- rhombohedral RuMo (R-3m, rhombohedral): DFT-r2SCAN (remark: without LO-TO splitting) highest optical phonon frequency at Γ 156 cm-1
- ε-titanium hydride (I4/mmm, tetragonal): DFT (LDA) (remark: without LO-TO splitting) highest optical phonon frequency at Γ 1394 cm-1
- rocksalt hafnium carbide (Fm-3m, cubic), uniaxial strain ε = +1.5% along [001]: PET-OMAD-S (machine-learned potential) (remark: without LO-TO splitting) highest optical phonon frequency at Γ 406 cm-1
- monoclinic ordered Cd0.25Zn0.75S (Cm, monoclinic): PET-OMAD-S (machine-learned potential) (remark: without LO-TO splitting) highest optical phonon frequency at Γ 328 cm-1
- rocksalt lithium hydride: DFT-PBE (remark: without LO-TO splitting) highest optical phonon frequency at Γ 590 cm-1 [experiment: highest zone-centre phonon = 590.4 cm⁻¹ (zone-centre TO phonon)]
- NiSi2 (Fm-3m), at 6 GPa: PET-OMAD-S (machine-learned potential) (remark: without LO-TO splitting) highest optical phonon frequency at Γ 341 cm-1
- CrB-type NbB (Cmcm): DFT-PBE (remark: without LO-TO splitting) highest optical phonon frequency at Γ 593 cm-1
- wurtzite aluminum nitride (P63mc, hexagonal): DFT-PBEsol (remark: without LO-TO splitting) highest optical phonon frequency at Γ 715 cm-1 [experiment: AlN (F-43m): highest zone-centre phonon = 646 cm⁻¹ (film, infrared spectroscopic ellipsometry)]
- AuCu3-type LaPd3: DFT-PBE (remark: without LO-TO splitting) highest optical phonon frequency at Γ 155 cm-1
- VCd3 (I4/mmm): PET-OMat-S (machine-learned potential) (remark: doubtful: it relaxed to a cell whose proportions differ from the given one's by over 8%; without LO-TO splitting) highest optical phonon frequency at Γ 156 cm-1
- NbMo3N4 (P-6m2): MACE-MPA-0 (machine-learned potential) (remark: without LO-TO splitting) highest optical phonon frequency at Γ 609 cm-1
- PdCuSn2 (P-3m1): DFT-r2SCAN (remark: without LO-TO splitting) highest optical phonon frequency at Γ 215 cm-1
- tetragonal LaB2C2 (P4/mbm, tetragonal): DFT-PBEsol (remark: without LO-TO splitting) highest optical phonon frequency at Γ 1302 cm-1
- trigonal SbAl2P2As (P3m1, trigonal): DFT-PBEsol (remark: without LO-TO splitting) highest optical phonon frequency at Γ 451 cm-1
- Heusler LuNi2Sn (Fm-3m, cubic): DFT-PBEsol (remark: without LO-TO splitting) highest optical phonon frequency at Γ 173 cm-1
- tetragonal Zr2TaWN2 (P4mm, tetragonal): PET-OMat-S (machine-learned potential) (remark: without LO-TO splitting) highest optical phonon frequency at Γ 504 cm-1